Compound  Symmetry  Case  Functional  Remark  Result  observed
Mo3RuNi2Si3  #156  under biaxial strain of -0.5% in the (0001) plane  GGA-PBE  -  electronic density of states near the Fermi level (within about 0.2 eV) 0.323 states/eV per atom; strain-induced change in total energy 0.848 meV per atom; half-trace of the in-plane stress tensor (compression negative) -1.600 GPa  -
Cd2ZnS3  #119  -  PW91  -  elastic stiffness c33 81.86 GPa; elastic stiffness c44 29.64 GPa; ν_VRH 0.345; isotropic aggregate V_P 4.479 km s⁻¹; transverse sound velocity v_t of the polycrystalline aggregate 2.180 km s⁻¹; Debye characteristic temperature from elastic data 252.3 K  -
TaRuRhAl  #99  -  GGA-PBEsol  -  softest optical mode frequency at q = 0 (negative if unstable) 128.0 cm^-1  -
Ni2AgAl  #225  -  DFT-LDA  -  ΔH_f -0.23 eV per atom  -
NiHI  P63/mmc  +1.5% uniaxial strain along [0001]  PET-OMAD-S (machine-learned potential)  -  volume per atom 17.1 A^3/atom  -
Ba2RuNbO6  #123  [110] axis strained uniaxially by +1%  HSE03  -  calculated band gap 0.00 eV  -
LiCoMnO3  #2  -  PBE+U  -  net spin moment 0.00 μ_B/atom  -
niobium arsenide (NbAs)  #109  (001) biaxial strain, ε_∥ = +2.4%, ε_⊥ = 0  GGA-PBEsol  -  average nearest-neighbour interatomic distance 2.637 angstrom; shortest Nb–neighbor distance in the first coordination shell 2.637 angstrom; maximum first-shell bond length around niobium 2.660 angstrom  -
Ni4Hg3Sn3  #10  -  r²SCAN  -  electronic density of states near the Fermi level (within about 0.2 eV) 0.468 states/eV per atom  -
HgZnSTe  #156  -  vdW-DF  doubtful: it includes the strain energy of another functional's geometry  ΔH_f -0.26 eV per atom  -
GaGeSiO6  #3  -  PBE+D3(BJ)  -  electronic density of states near the Fermi level (within about 0.2 eV) 0.878 states/eV per atom  -
Ru  Fm-3m  -  r²SCAN  -  electronic density of states near the Fermi level (within about 0.2 eV) 1.038 states/eV per atom; avg. Fermi velocity v_F 7.046 10⁵ m/s  -
Pt2Ru2GeSi3  Pm  -  SCAN  doubtful  electronic density of states near the Fermi level (within about 0.2 eV) 0.079 states/eV per atom  -
GeSi4  R3m  +1% uniaxial strain along [0001]  DFT-LDA  -  CBM effective mass 0.27 m_0  -
hafnium titanate (HfTiO4)  #12  under biaxial strain of +1% in the (010) plane  r²SCAN+D3(BJ)-ATM  -  strain-induced change in total energy 2.824 meV per atom; half-trace of the in-plane stress tensor (compression negative) 3.453 GPa  -
AuCu3Sn4  #12  -  PET-MAD-S 1.6 (machine-learned potential)  -  volume per atom 19.8 A^3/atom  -
TiWN  #8  -  PET-MAD-S 1.6 (machine-learned potential)  -  ΔH_f -0.93 eV per atom  -
InScAsCl  #160  at the lattice parameters of InGaAsCl  optB88-vdW  doubtful  CBM effective mass 0.57 m_0  -
In2GaAlO6  #187  -  r²SCAN  -  calculated band gap 2.51 eV  -
CaMg2Sb2  #164  -  PET-OMat-S (machine-learned potential)  -  volume per atom 28.9 A^3/atom  volume 28.51 Å³/atom (diffraction)
NaCl-type rubidium bromide  -  [001] axis strained uniaxially by -2%  GGA-PBEsol  -  calculated band gap 4.21 eV  unstrained RbBr (rocksalt, Fm-3m): band gap 7.4 eV
C3Si7  Imm2  -  SevenNet-0 (machine-learned potential)  -  softest optical mode frequency at q = 0 (negative if unstable) 117.7 cm^-1  -
Mo3ReS8  #187  under biaxial strain of +3% in the (0001) plane  r²SCAN  doubtful  electronic density of states near the Fermi level (within about 0.4 eV) 0.207 states/eV per atom; spin polarization around the Fermi energy 37.14 %  -
rutile titanium dioxide  -  [001] axis strained uniaxially by -1.5%  GFN1-xTB (tight binding)  -  volume per atom 9.2 A^3/atom  unstrained TiO2 (P42/mnm): volume 10.40 Å³/atom (diffraction)